Task: estimate the DFT-PBEsol result for InBAl<sub>2</sub>P<sub>4</sub> [Pmm2].
Answer: D<sub>calc</sub> 3.333 g cm⁻³, ⟨d<sub>NN</sub>⟩ 2.197 Å, unit-cell parameter a 3.709 Å, b-axis lattice constant 7.600 Å, unit-cell edge length c 5.364 Å and average distance from the B site to its 4 nearest neighbors 2.061 Å

Task: estimate the DFT-r2SCAN result for A15 Nb<sub>3</sub>Si.
Answer: D<sub>calc</sub> 7.698 g cm⁻³, ⟨d<sub>NN</sub>⟩ 2.623 Å, unit-cell parameter a 5.096 Å and average distance from the Si site to its 12 nearest neighbors 2.849 Å
Measurements on it find a = 5.12 Å (A15, metastable, made by explosive compression). Measurements on Nb3Si (hexagonal) find a density of 7.8 g/cm³.

Task: estimate the DFT-r2SCAN result for rock salt germanium(II) selenide.
Answer: D<sub>calc</sub> 5.713 g cm⁻³, ⟨d<sub>NN</sub>⟩ 2.803 Å, unit-cell parameter a 5.607 Å and average distance from the Se site to its 6 nearest neighbors 2.803 Å
As measured, it has a = 5.73 Å (high-temperature cubic B1). As measured, GeSe (Pnma) has a density of 5.6 g/cm³.

Q: What does DFT-PBE give for Ge<sub>3</sub>Pb<sub>3</sub>C<sub>2</sub> [R3m]?
A: The D<sub>calc</sub> is 8.091 g cm⁻³, the ⟨d<sub>NN</sub>⟩ is 2.313 Å, the unit-cell parameter a is 3.548 Å, the unit-cell edge length c is 48.78 Å and the average distance from the Pb site to its 4 nearest neighbors is 3.099 Å.

Q: What does DFT-PBE give for PbSrCrBiSe<sub>6</sub> [F-43m]?
A: The D<sub>calc</sub> is 5.988 g cm⁻³, the ⟨d<sub>NN</sub>⟩ is 2.729 Å, the unit-cell parameter a is 10.45 Å and the average distance from the Pb site to its 12 nearest neighbors is 3.700 Å.

Q: What does PBE+D3(BJ) give for ZrPtS<sub>4</sub> [P2/m]?
A: The D<sub>calc</sub> is 5.817 g cm⁻³, the ⟨d<sub>NN</sub>⟩ is 2.451 Å, the unit-cell parameter a is 5.627 Å, the b-axis lattice constant is 3.610 Å, the unit-cell edge length c is 5.833 Å and the interaxial angle β in the conventional cell is 92.88 degrees.

Task: estimate the DFT-PBEsol result for fcc Ir [Fm-3m].
Answer: D<sub>calc</sub> 22.73 g cm⁻³, ⟨d<sub>NN</sub>⟩ 2.708 Å, unit-cell parameter a 3.830 Å and average distance from the Ir site to its 12 nearest neighbors 2.708 Å
As measured, it has a density of 22.4 g/cm³ (from specific gravity) and a = 3.831 Å (fcc, 293 K).

Q: What does PBE+D3(BJ) give for TiH<sub>2</sub>Br<sub>2</sub> [Cmmm]?
A: The D<sub>calc</sub> is 3.153 g cm⁻³, the ⟨d<sub>NN</sub>⟩ is 2.051 Å, the unit-cell parameter a is 3.708 Å, the b-axis lattice constant is 16.09 Å, the unit-cell edge length c is 3.703 Å and the average distance from the H site to its 2 nearest neighbors is 1.853 Å.

Task: estimate the DFT-PBEsol result for half-Heusler YbNiSb (biaxial ε<sub>∥</sub> = +2.4%, (001) plane).
Answer: D<sub>calc</sub> 9.203 g cm⁻³, ⟨d<sub>NN</sub>⟩ 2.747 Å, minimum distance from Ni to its nearest neighbors 2.747 Å and longest Ni bond length in the first coordination shell 2.747 Å

Task: estimate the DFT-r2SCAN result for TiNb<sub>3</sub>N<sub>2</sub> [Imm2].
Answer: D<sub>calc</sub> 7.359 g cm⁻³, ⟨d<sub>NN</sub>⟩ 2.095 Å, unit-cell parameter a 4.223 Å, b-axis lattice constant 4.432 Å, unit-cell edge length c 8.551 Å and average distance from the Nb site to its 3 nearest neighbors 2.163 Å

Task: estimate the DFT-PBEsol result for Sr<sub>2</sub>HfZrO<sub>6</sub> [P4/mmm].
Answer: D<sub>calc</sub> 6.447 g cm⁻³, ⟨d<sub>NN</sub>⟩ 2.223 Å, unit-cell parameter a 5.819 Å, unit-cell edge length c 4.114 Å and average distance from the Zr site to its 6 nearest neighbors 2.064 Å

Task: estimate the DFT-PBE result for HfTi2CN2 [I4mm].
Answer: D<sub>calc</sub> 8.187 g cm⁻³, ⟨d<sub>NN</sub>⟩ 2.122 Å, unit-cell parameter a 3.095 Å, unit-cell edge length c 13.31 Å and average distance from the Ti site to its 6 nearest neighbors 2.193 Å

Q: What does DFT-PBE give for PbSnO3 [P4mm]?
A: The D<sub>calc</sub> is 8.699 g cm⁻³, the ⟨d<sub>NN</sub>⟩ is 2.160 Å, the unit-cell parameter a is 4.128 Å, the unit-cell edge length c is 4.189 Å and the shortest interatomic distance involving Pb is 2.589 Å.
Experiment gives PbSnO3 (phase not stated) a density of 8.1 g/cm³.

Task: estimate the DFT-PBE result for LaScF6 [P2/m].
Answer: D<sub>calc</sub> 4.061 g cm⁻³, ⟨d<sub>NN</sub>⟩ 2.215 Å, unit-cell parameter a 4.437 Å, b-axis lattice constant 4.012 Å, unit-cell edge length c 6.845 Å and interaxial angle β in the conventional cell 91.46 degrees

Task: estimate the DFT-PBE result for L10 MnNi.
Answer: D<sub>calc</sub> 7.774 g cm⁻³, ⟨d<sub>NN</sub>⟩ 2.513 Å, unit-cell parameter a 2.998 Å, unit-cell edge length c 2.700 Å and average distance from the Ni site to its 12 nearest neighbors 2.625 Å
As measured, it has a = 2.6, c = 3.55 Å (L1_0, small primitive tetragonal cell).

Task: estimate the rev-vdW-DF2 result for MgPb<sub>2</sub>O<sub>3</sub> [P4mm].
Answer: D<sub>calc</sub> 7.361 g cm⁻³, ⟨d<sub>NN</sub>⟩ 2.183 Å, unit-cell parameter a 4.008 Å, unit-cell edge length c 13.67 Å and average distance from the Pb site to its 4 nearest neighbors 2.341 Å

Task: estimate the DFT-PBEsol result for HfSi<sub>4</sub>Ge<sub>5</sub> [Cm].
Answer: D<sub>calc</sub> 4.794 g cm⁻³, ⟨d<sub>NN</sub>⟩ 2.413 Å, unit-cell parameter a 21.27 Å, b-axis lattice constant 3.905 Å, unit-cell edge length c 5.658 Å and interaxial angle β in the conventional cell 105.4 degrees

Task: estimate the DFT-PBE result for PbNbO3 [Pm-3m].
Answer: D<sub>calc</sub> 8.482 g cm⁻³, ⟨d<sub>NN</sub>⟩ 2.212 Å, unit-cell parameter a 4.085 Å and average distance from the Pb site to its 12 nearest neighbors 2.888 Å

Q: What does rev-vdW-DF2 give for NiSiF6 [P4/mmm]?
A: The D<sub>calc</sub> is 2.836 g cm⁻³, the ⟨d<sub>NN</sub>⟩ is 1.740 Å, the unit-cell parameter a is 3.652 Å, the unit-cell edge length c is 8.813 Å and the average distance from the Ni site to its 4 nearest neighbors is 1.826 Å.

Task: estimate the DFT-PBE result for NaSb<sub>3</sub>O<sub>9</sub> [P6/mmm].
Answer: D<sub>calc</sub> 4.602 g cm⁻³, ⟨d<sub>NN</sub>⟩ 2.027 Å, unit-cell parameter a 7.488 Å, unit-cell edge length c 3.956 Å and average distance from the Sb site to its 6 nearest neighbors 1.982 Å

Q: What does DFT (LDA) give for PdFe [Pm-3m]?
A: The D<sub>calc</sub> is 10.33 g cm⁻³, the ⟨d<sub>NN</sub>⟩ is 2.568 Å, the unit-cell parameter a is 2.966 Å and the average distance from the Pd site to its 8 nearest neighbors is 2.568 Å.

Task: estimate the DFT-PBE result for In<sub>2</sub>AlPAs<sub>2</sub> [I-4m2].
Answer: D<sub>calc</sub> 4.590 g cm⁻³, ⟨d<sub>NN</sub>⟩ 2.542 Å, unit-cell parameter a 4.209 Å, unit-cell edge length c 17.87 Å and average distance from the Al site to its 4 nearest neighbors 2.504 Å

Q: What does DFT-PBEsol give for CrFe<sub>2</sub>Co<sub>2</sub>Ni<sub>7</sub> [P-4m2]?
A: The D<sub>calc</sub> is 9.027 g cm⁻³, the ⟨d<sub>NN</sub>⟩ is 2.456 Å, the unit-cell parameter a is 3.500 Å, the unit-cell edge length c is 10.39 Å and the average distance from the Cr site to its 12 nearest neighbors is 2.456 Å.

Task: estimate the PBE+D3(BJ) result for HfSSe [P-3m1].
Answer: D<sub>calc</sub> 7.016 g cm⁻³, ⟨d<sub>NN</sub>⟩ 2.601 Å, unit-cell parameter a 3.654 Å, unit-cell edge length c 11.85 Å and average distance from the Hf site to its 6 nearest neighbors 2.601 Å
In the lab, it shows a = 3.694 Å (CdI2 type).

Q: What does r²SCAN+D3(BJ) give for BiF<sub>5</sub> (bismuth(V) fluoride) [P6<sub>3</sub>/mmc]?
A: The D<sub>calc</sub> is 4.972 g cm⁻³, the ⟨d<sub>NN</sub>⟩ is 1.976 Å, the unit-cell edge length c is 6.626 Å and the average distance from the Bi site to its 5 nearest neighbors is 1.979 Å.
As measured, BiF5 (I4/m) has a density of 5400 kg/m³ (298 K).

Q: What does DFT-PBEsol give for ScAl3B2N6 [P1]?
A: The D<sub>calc</sub> is 3.498 g cm⁻³, the ⟨d<sub>NN</sub>⟩ is 1.708 Å, the unit-cell parameter a is 4.604 Å, the b-axis lattice constant is 5.221 Å, the unit-cell edge length c is 5.247 Å and the average distance from the Sc site to its 4 nearest neighbors is 2.119 Å.

Task: estimate the DFT-PBEsol result for YAlO<sub>3</sub> (yttrium monoaluminate) [R-3c].
Answer: D<sub>calc</sub> 5.405 g cm⁻³, ⟨d<sub>NN</sub>⟩ 1.957 Å, unit-cell parameter a 5.260 Å, unit-cell edge length c 12.61 Å and shortest interatomic distance involving Al 1.889 Å
Measurements on YAlO3 (orthorhombic perovskite, Pnma) find a density of 5.35 g/cm³.

Q: What does PBE+D3(BJ) give for In<sub>2</sub>NP [P-6m2]?
A: The D<sub>calc</sub> is 4.694 g cm⁻³, the ⟨d<sub>NN</sub>⟩ is 2.296 Å, the unit-cell parameter a is 3.977 Å, the unit-cell edge length c is 7.093 Å and the average distance from the In site to its 3 nearest neighbors is 2.296 Å.

Task: estimate the DFT-PBE result for MgCuBiBr [P4/mmm].
Answer: D<sub>calc</sub> 6.301 g cm⁻³, ⟨d<sub>NN</sub>⟩ 2.716 Å, unit-cell parameter a 4.275 Å, unit-cell edge length c 5.432 Å and average distance from the Bi site to its 6 nearest neighbors 2.921 Å

Q: What does DFT-PBEsol give for Co<sub>3</sub>Ti<sub>2</sub>Si<sub>4</sub> [P-3m1]?
A: The D<sub>calc</sub> is 5.208 g cm⁻³, the ⟨d<sub>NN</sub>⟩ is 2.320 Å, the unit-cell parameter a is 3.833 Å, the unit-cell edge length c is 9.641 Å and the average distance from the Ti site to its 10 nearest neighbors is 2.667 Å.

Task: estimate the DFT-PBE result for C15 HfNi<sub>2</sub> [Fd-3m].
Answer: D<sub>calc</sub> 11.85 g cm⁻³, ⟨d<sub>NN</sub>⟩ 2.588 Å, unit-cell parameter a 6.923 Å and average distance from the Hf site to its 16 nearest neighbors 2.902 Å
Experiment gives it a = 6.906 Å (diffraction).

Task: estimate the DFT-r2SCAN result for ordered Sn<sub>0.125</sub>Si<sub>0.375</sub>Ge<sub>0.5</sub> [Cc].
Answer: D<sub>calc</sub> 4.465 g cm⁻³, ⟨d<sub>NN</sub>⟩ 2.420 Å, unit-cell parameter a 8.003 Å, b-axis lattice constant 13.88 Å, unit-cell edge length c 7.713 Å and interaxial angle β in the conventional cell 121.1 degrees